Calculated properties

Crystal & Symmetry & System & expt. & Functional & Remark & Result \\
\hline
V2CSn & P63/mmc & on the lattice of V2CGe & - & r²SCAN & - & room-temperature resistivity 24.5 μΩ cm \\
TiZrBa2N4 & P4mm & -1.2% biaxial strain in the (001) plane & - & HSE & without LO-TO splitting & maximum zone-center phonon frequency (no LO-TO splitting) 801 cm⁻¹ \\
Sc2FeRuIn2 & Amm2 & - & - & r²SCAN+rVV10 & doubtful: the gap is so narrow that the bands may be inverted & average electron effective mass 6.91 mₑ \\
orthorhombic tridymite (SiO2) & C2221 & - & - & GGA-PBEsol & - & longest center-to-vertex distance in the O coordination polyhedron 1.620 Å \\
ferroelectric NbLiO3 & - & - & - & r²SCAN & - & lowest q = 0 optical phonon frequency ν_opt (minus sign if imaginary) 156.1 cm⁻¹ \\
Zn2AgHf & Fm-3m & - & - & LDA & - & C44 77.57 GPa; Voigt-Reuss-Hill Poisson ratio ν_VRH 0.357; longitudinal sound velocity vl (polycrystalline) 4.110 km s⁻¹; speed of sound (shear waves, polycrystal) 1.940 km s⁻¹; Debye temperature from elastic wave velocities 262.4 K \\
Hf3PtS7Te & R3m & - & - & GGA-PBEsol & - & lowest q = 0 optical phonon frequency ν_opt (minus sign if imaginary) 59.30 cm⁻¹ \\
Tl4As3Bi & P-43m & - & - & r²SCAN & - & lowest q = 0 optical phonon frequency ν_opt (minus sign if imaginary) 18.19 cm⁻¹ \\
NbSe2H & R3m & - & - & vdW-DF & - & average volume per atom 18.9 Å³/atom \\
HP3-SiS2 & - & +1.6% biaxial strain in the (110) plane & unstrained SiS2 (I-42d): volume = 21.34 Å³/atom (diffraction) & LDA & - & average volume per atom 20.8 Å³/atom \\
MoTi2Mg & P4/mmm & - & - & SevenNet-0 (machine-learned potential) & doubtful: it relaxed to a cell whose proportions differ from the given one's by over 8% & formation energy per atom -0.14 eV per atom \\
ScSn2 & Cmcm & - & - & SCAN+rVV10 & - & density of states N(E) averaged over approximately EF ± 0.2 eV 0.439 states/eV per atom \\
Sn3Si6C & Imm2 & +1% biaxial strain in the (001) plane & - & HSE12s & - & calculated band-gap energy 0.00 eV \\
BaY2O4 & Cmcm & - & - & r²SCAN & - & lowest q = 0 optical phonon frequency ν_opt (minus sign if imaginary) 58.79 cm⁻¹ \\
L12 CoNi3 & - & +2.4% biaxial strain in the (001) plane & unstrained CoNi3 (alloy, Fm-3m): ordered moment = 1.9 μB (for Co, neutron diffuse scattering) & r²SCAN+rVV10 & doubtful: the cells may be in different spin or electronic states, so their differences needn't come from the stated change & density of states N(E) averaged over approximately EF ± 0.2 eV 1.097 states/eV per atom; ⟨vF⟩ 2.838 10⁵ m/s; near-EF spin polarization -75.51 %; largest local magnetic moment (spin contribution) 2.051 μB; strain energy 1.913 meV per atom; direction-averaged in-plane stress σip (positive for tension) 2.171 GPa \\
CuPdLa2Ge2 & P-6m2 & +1.6% uniaxial strain along [1-100] & - & MS-PBEl & - & density of states N(E) averaged over approximately EF ± 0.2 eV 0.576 states/eV per atom \\
ScCsS2 & P63/mmc & - & - & GGA-PBEsol & without LO-TO splitting & maximum zone-center phonon frequency (no LO-TO splitting) 356 cm⁻¹ \\
AlIn3N4 & Pm-3m & - & - & HSE & without LO-TO splitting & maximum zone-center phonon frequency (no LO-TO splitting) 575 cm⁻¹ \\
NbTaMg4N6 & Cm & - & - & r²SCAN & without LO-TO splitting & maximum zone-center phonon frequency (no LO-TO splitting) 852 cm⁻¹ \\
Al4Cu2Ru & I4/mmm & - & - & MACE-MPA-0 (machine-learned potential) & - & lowest q = 0 optical phonon frequency ν_opt (minus sign if imaginary) 52.82 cm⁻¹ \\
CuGePS & R3m & +3.38% shear strain between [1-100] and [11-20] & - & HSE & - & lowest q = 0 optical phonon frequency ν_opt (minus sign if imaginary) 76.13 cm⁻¹ \\
La2PtRhP2 & P-6m2 & - & - & rMS-RPBEl & - & density of states N(E) averaged over approximately EF ± 0.2 eV 0.326 states/eV per atom \\
2H-WTe2 & P63/mmc & -1.6% uniaxial strain along [0001] & - & LDA & - & strain energy 1.085 meV per atom; σ_uniaxial (tensile > 0) -0.934 GPa \\
Sn2ZrS2Se4 & P-3m1 & - & - & HSE & - & calculated band-gap energy 1.20 eV \\